Computed values

At the r2SCAN level, V36C23Cl (Pmm2, No. 25) (ISPIN = 1) shows a volume of 9.8 Å³ per atom. According to r²SCAN+rVV10, Li2AuSb (F-43m, No. 216) has a volume of 17.4 Å³ per atom. When it is measured, the volume is 16.71 Å³/atom (diffraction). According to HSE06, γ-InSe (R3m) has a calculated minimum direct band gap of 0.99 eV and a calculated band-gap energy (incl. SOC) of 0.96 eV. In the lab, InSe (R3m) shows a smallest direct gap of 1.35 eV (rhombohedral) and a band gap of 1.29 eV (γ). At the r²SCAN+rVV10 level, berlinite (AlPO4) shows a modulus of rigidity of 33 GPa and a Young's modulus E of 77 GPa. When it is measured, the shear modulus is 33 GPa (berlinite, 298 K, isotropic average, constant electric field). At the r2SCAN level, Gd3N2S (P-3m1, No. 164) shows a heat of formation of -1.95 eV atom⁻¹. At the HSE06 level, Ga2SbP (I-42d, No. 122) shows a calculated band gap of 1.58 eV. According to r²SCAN+rVV10, Ba4In2Te2Se5 (P4/mbm, No. 127) has a crystallographic density D_x of 5.65 g cm⁻³, a formation energy ΔE_cp relative to the most competing phases of -13 meV per atom and an E_coh of 4.24 eV atom⁻¹. At the r2SCAN level, LiLa2RuO6(011) (P21/c, No. 14) shows a VBM depth below vacuum of 4.43 eV. At the HSE06 level, LaY7O12 (C2/c, No. 15) shows a volume of 15.2 Å³ per atom. According to r²SCAN+rVV10, BeCdSn2P4 (I-4, No. 82) has a crystallographic density D_x of 4.49 g cm⁻³, a formation energy ΔE_cp relative to the most competing phases of 24 meV per atom and an E_coh of 3.50 eV atom⁻¹. At the r2SCAN level, Pt7SnSi2 (I4/mmm) shows a magnetic moment of 0.00 μB per atom. According to r²SCAN+rVV10, SrHfAs2 (R-3m, No. 166) has a crystallographic density D_x of 7.10 g cm⁻³, a formation energy ΔE_cp relative to the most competing phases of -104 meV per atom, an E_coh of 5.03 eV atom⁻¹ and an electronic DOS g(E_F) of 0.10 per eV per atom. At the r²SCAN+rVV10 level, PtSnS (P213, No. 198) shows a volume of 19.3 Å³ per atom. According to r²SCAN+rVV10, Pd7Se2 (P21/c, No. 14) has a bulk modulus B of 155 GPa. At the r²SCAN+U+rVV10 level, Cu5Cr2O10(001) (P-1, No. 2) shows a surface formation energy of 0.46 J/m². According to r2SCAN, Sb5Se(101) (Imm2, No. 44) has an adsorption energy of the undissociated H2O molecule with the r²SCAN meta-GGA of -0.17 eV. At the r2SCAN level, Pd3CuZn4 (P4/mmm, No. 123) shows a volume of 13.6 Å³ per atom. At the r2SCAN level, Lu7Bi8HfO32(112) (I4, No. 79) shows a surface formation energy of 1.14 J/m². According to HSE06+D3, Bi3InTe6 (R3m, No. 160) has a heat of formation of -0.28 eV atom⁻¹. According to r2SCAN, Ir2Pd(110) (Immm, No. 71) has an E_ad of H using r²SCAN of -0.58 eV, an E_ad of O using r²SCAN of 0.68 eV and a difference in adsorption energies (H minus O) at the r²SCAN level of -1.26 eV. According to the study of doping limits (r²SCAN+rVV10, against HSE06's band edges), CuHg2GaS4 (I-4) has an n-type doping limit (E_CBM − E_F) of 0.00 eV and a p-type doping limit above the VBM of 0.21 eV. At the r²SCAN+rVV10 level, SrSbSe3(011) (P212121, No. 19) shows a surface formation energy of 0.39 J/m². At the r2SCAN level, Zr2ZnSb3(001) (P-4m2, No. 115) shows an electron work function of 4.59 eV. According to a hydrogen-like model (on r²SCAN's band mass), the copper interstitial (Cu_i) in PtGe64 (R-3m, No. 166) (remark: a hydrogen-like estimate) has a donor transition level below the conduction band minimum of 0.00 eV and a deepest defect transition level, from the nearer of the VBM and CBM of 0.00 eV. At the r2SCAN level, Sc4GeSe3 (I4/mmm, No. 139) (face: (0 0 1)) shows a (001) surface energy (lowest-energy termination) of 0.51 J/m². According to r2SCAN, Ca16FeSi7O32(010) (P1, No. 1) has a surface formation energy of 0.94 J/m². According to r²SCAN+rVV10, Y3Pd (Pnma, No. 62) has a volume of 27.9 Å³ per atom. At the r2SCAN level, calcium titanate-type MgAl2O4(131) shows a surface formation energy of 1.54 J/m². Measurements on MgAl2O4 (spinel, Fd-3m) find a mean surface energy of 1.8 J/m² (surface enthalpy, derived indirectly, oxide melt solution calorimetry). At the r2SCAN level, La7TmNb24O72 (Cm, No. 8) (ISPIN = 1) shows a volume of 14.0 Å³ per atom. According to r²SCAN+D4, Zn8P8TeSe8S15 (P1, No. 1) has a modulus of rigidity of 17 GPa and a Young's modulus E of 42 GPa. According to r²SCAN+rVV10, Sc6Se2S3 (C2/m, No. 12) has a crystallographic density D_x of 4.03 g cm⁻³, a formation energy ΔE_cp relative to the most competing phases of 56 meV per atom, an E_coh of 5.46 eV atom⁻¹ and an electronic DOS g(E_F) of 0.46 per eV per atom. According to r2SCAN, FeCo2(110) (P4/mmm, No. 123) has a surface formation energy of 2.55 J/m².